Within r²SCAN, a (110) film of BrCaPSr (~9 Å thick, indexed on the ordered crystal's axes) is found to have an E_vac − E_CBM of 2.51 eV. A sheet of GaSSeTl (P3m1, No. 156) (2 monolayers) was studied in PBEsol+D3 (remark: doubtful), where its E_vac − E_CBM equals 4.69 eV. Within LDA, a sheet of Ge2Sb2Se5 (P-3m1, No. 164) (1 layer thick) is found to have an E_vac − E_CBM of 4.95 eV. A sheet of ScGe2SbS5 (P3m1) (1 layer) was studied in r2SCAN+rVV10 (remark: doubtful), where its E_vac − E_CBM equals 4.25 eV. Within HSE06@PBE, a sheet of S2W (P63/mmc, No. 194) (2 monolayers) is found to have an E_vac − E_CBM of 3.60 eV. In the lab, S2W (R3m) shows an electron affinity of 3.62 eV (film, 1 layer, inverse photoemission with UPS). Neutral S_Mo in a sheet of MoS2 (supercell of 36 atoms at an in-plane biaxial strain of +1.5%) was studied in LDA, where its E_vac − E_CBM equals 5.24 eV. A (11-20) slab of Li2N2Sn (P-3m1, No. 164) (film 9.8 angstroms in thickness) was studied in PBEsol, where its E_vac − E_CBM equals 3.58 eV. The (0001) surface of SnO2 (P3221) (6.4 Å film) was studied in SCAN, where its E_vac − E_CBM equals 6.68 eV. In experiments on SnO2 (P42/mnm), the electron affinity is 4.8 eV. Within PBEsol, a (010) slab of AlAsInP (Pm, No. 6) (film 6.1 angstroms in thickness) is found to have an E_vac − E_CBM of 4.91 eV. A sheet of 3R-MoSSe (R3m, No. 160) (2 monolayers) was studied in SCAN (remark: doubtful), where its E_vac − E_CBM equals 3.67 eV. A (10-10) slab of wurtzite AlP (film 13.4 angstroms in thickness) was studied in PBEsol, where its E_vac − E_CBM equals 4.05 eV. A (11-20) slab of Al2CS (R3m, No. 160) (film 8.7 angstroms in thickness) was studied in PBEsol+D3(BJ), where its E_vac − E_CBM equals 4.06 eV. A (001) slab of InN3Sc2 (Immm, No. 71) (film 9.6 angstroms in thickness) was studied in LDA, where its E_vac − E_CBM equals 3.46 eV. A sheet of Bi2Te3 (R-3m, No. 166) (1 layer thick) was studied in HSE06@PBE, where its E_vac − E_CBM equals 4.11 eV. In the lab, Bi2Te3 (R-3m) shows an electron affinity of 5.2 eV. Within PBE, a (110) film of InP (about 13 Å thick, with N for the outermost P) is found to have an E_vac − E_CBM of 4.60 eV. Within r²SCAN, a (11-20) slab of C2HfSi (P3m1, No. 156) (film 5.0 angstroms in thickness) is found to have an E_vac − E_CBM of 3.07 eV. Within r²SCAN, the (001) surface of rock-salt PbTe (Fm-3m) (16.1 Å film) is found to have an E_vac − E_CBM of 3.58 eV. In experiments on PbTe (Fm-3m), the electron affinity is 4.6 eV (photoemission). Within HSE06@PBE, a (10-10) slab of AlInS3 (P63/mmc, No. 194) (film 13.5 angstroms in thickness) is found to have an E_vac − E_CBM of 4.34 eV. The (11-20) surface of InAlAs2 (P3m1) (10.4 Å film) was studied in HSEsol, where its E_vac − E_CBM equals 3.78 eV. A (001) slab of NbO4Y (P21, No. 4) (film 5.3 angstroms in thickness) was studied in PBEsol, where its E_vac − E_CBM equals 1.29 eV. Within HSE06, a sheet of BiSbTe3 (P2/m, No. 10) (2 monolayers) is found to have an E_vac − E_CBM of 4.26 eV. The (11-20) surface of Na2PtC2 (P-3m1) (6.8 Å film) was studied in SCAN, where its E_vac − E_CBM equals 3.70 eV. A sheet of Se3Zr was studied in r2SCAN+rVV10, where its E_vac − E_CBM equals 4.91 eV. Within HSE06@PBE, a (11-20) slab of Cd2S2SeZn (P3m1, No. 156) (film 6.2 angstroms in thickness) is found to have an E_vac − E_CBM of 3.87 eV. A (100) slab of O2Zr (P42/nmc, No. 137) (film 3.6 angstroms in thickness) was studied in PBE, where its E_vac − E_CBM equals 2.50 eV. When O2Zr (phase not stated) is measured, the electron affinity is 2.5 eV. Neutral Se_Ge (next to 2 S and 1 Se) in a sheet of ordered GeS0.5Se0.5 (32-atom supercell) was studied in HSEsol, where its E_vac − E_CBM equals 3.73 eV. Within PBE+D3(BJ), a sheet of GaInSeTe (R3m, No. 160) (2 monolayers) (remark: doubtful) is found to have an E_vac − E_CBM of 4.57 eV. Within PBE0@PBE, a sheet of ordered Hf0.25Zr0.75Se2 (P-3m1, No. 164) (2 monolayers) is found to have an E_vac − E_CBM of 4.51 eV. Within LDA, a (010) slab of Cu2GeSe3 (Cc, No. 9) (film 11.8 angstroms in thickness) is found to have an E_vac − E_CBM of 4.81 eV. Within revPBE+D3(BJ), neutral V_Se in a sheet of GaSe (supercell of 36 atoms at an in-plane biaxial strain of -0.8%) is found to have an E_vac − E_CBM of 4.41 eV. Within PW91, a (11-20) slab of CdSSeZn (R3m, No. 160) (film 8.1 angstroms in thickness) is found to have an E_vac − E_CBM of 4.07 eV. The (100) surface of HInO2 (Pmn21) (8.3 Å film) was studied in PBE, where its E_vac − E_CBM equals 4.85 eV.